Ga5AsSb4 (Cm) was studied in PET-MAD-S 1.6+D3(BJ) (machine-learned potential), where its formation energy equals -0.2 eV/atom. Within GGA-PBEsol, In$_{2}$TaAsO$_{8}$ (Cmmm) (on the lattice of Ga2TaAsO8) is found to have a calculated smallest direct gap of 1.871 eV. V$_{5}$Fe (Cmmm) was studied in MACE-MPA-0 (machine-learned potential), where its bulk modulus equals 221 GPa. GaAl$_{3}$PAs$_{3}$ (Pm) was studied in r²SCAN (remark: without LO-TO splitting), where its highest zone-center phonon frequency equals 417 cm-1. Within HSE, trirutile nickel tantalate is found to have a formation energy of -2.6 eV/atom. Within SevenNet-l3i5 (machine-learned potential), Cd$_{2}$SnSiAs$_{4}$ (I$\bar{4}$) is found to have a formation energy of -0.1 eV/atom. SO$_{2}$ (sulfur dioxide) (P1) (at 1 GPa) was studied in HSE06+D3 (remark: without LO-TO splitting), where its highest zone-center phonon frequency equals 1341 cm-1. Experimentally, SO2 (Aea2) at ambient pressure has a highest zone-centre phonon of 1322 cm⁻¹ (infrared absorption). Ba3Sr3As2PBr3 (Cm) was studied in r²SCAN, where its shortest distance from Ba to its first shell of neighbours equals 3.158 Å and its longest distance from Ba to its first shell of neighbours equals 3.553 Å. Within r²SCAN, Ti$_{2}$VSi$_{2}$Ge (Cmmm) is found to have a formation energy of -0.4 eV/atom. GeSc$_{2}$Se$_{4}$ (R3m) was studied in r2SCAN+rVV10, where its lowest optical phonon at the zone centre (negative if imaginary) equals 29.43 cm⁻¹. Within BLYP, TaNi2Si2 (I4/mmm) is found to have a volume of 14 Å³/atom. ScZrGa (P4/nmm) was studied in GGA-PBEsol, where its phonon-limited resistivity at 300 K equals 48 μΩ cm. Be$_{5}$STe$_{4}$ (R3m) (+1% biaxial strain in the (10-10) plane) was studied in GGA-PBEsol, where its volume equals 21 Å³/atom. Within GGA-PBEsol, SrCdSn2P4 (I-4) is found to have an elastic constant C33 of 41.76 GPa, an elastic constant C44 of 18.62 GPa, a Poisson's ratio (Hill average) of 0.404, a longitudinal speed of sound in a polycrystal of 3.743 km/s, a transverse speed of sound in a polycrystal of 1.501 km/s and an elastic Debye temperature of 167.5 K. NbPt (P4/mmm) (on the lattice of NbRh) was studied in r²SCAN (remark: without LO-TO splitting), where its highest zone-center phonon frequency equals 221 cm-1. Within HSE, TaMo$_{7}$ (P4/mmm) (remark: without LO-TO splitting) is found to have a highest zone-center phonon frequency of 267 cm-1. La$_{2}$GaSi$_{2}$ (P4/mbm) (on the lattice of Y2GaSi2) was studied in optPBE-vdW, where its calculated band gap equals 0.0 eV. MgZn4SeS2Te2 (Cm) was studied in HSE, where its density equals 4.612 g/cm³, its mean distance to the nearest neighbour equals 2.439 Å, its lattice constant a equals 13.64 Å, its lattice constant b equals 4.126 Å, its lattice constant c equals 10.08 Å and its β of the conventional cell equals 119.8 °. MgSeO$_{4}$ (magnesium selenate) (I$\bar{4}$) was studied in GGA-PBEsol, where its lowest optical phonon at the zone centre (negative if imaginary) equals 94.30 cm⁻¹, its mean electronic relative permittivity equals 2.202, its long-wavelength refractive index (mean over directions) equals 1.484 and its birefringence (extraordinary less ordinary index) equals 0.006. Within HSE, MgGa$_{2}$Se$_{4}$ (magnesium gallium selenide) (Fd$\bar{3}$m) is found to have a calculated smallest direct gap of 1.583 eV. When MgGa2Se4 (defect chalcopyrite-like, tetragonal, I-4) is measured, the band gap is 2.96 eV (powder, 300 K, UV-Vis-NIR diffuse reflectance). MgTiN$_{2}$ (I4$_{1}$/amd) was studied in LDA, where its volume equals 9 Å³/atom. Within GGA-PBEsol, Sc$_{3}$ZnS (Pm$\bar{3}$m) is found to have a lowest optical phonon at the zone centre (negative if imaginary) of 51.38 cm⁻¹. Within GGA-PBEsol, MgTiTeO$_{6}$ (P312) is found to have a volume of 11 Å³/atom. Within LDA, 3R-NbSe2 (R3m) (+1% biaxial strain in the (0001) plane) is found to have a volume of 21 Å³/atom. As measured, unstrained NbSe2 (R3m) has a volume of 21.62 Å³/atom (diffraction).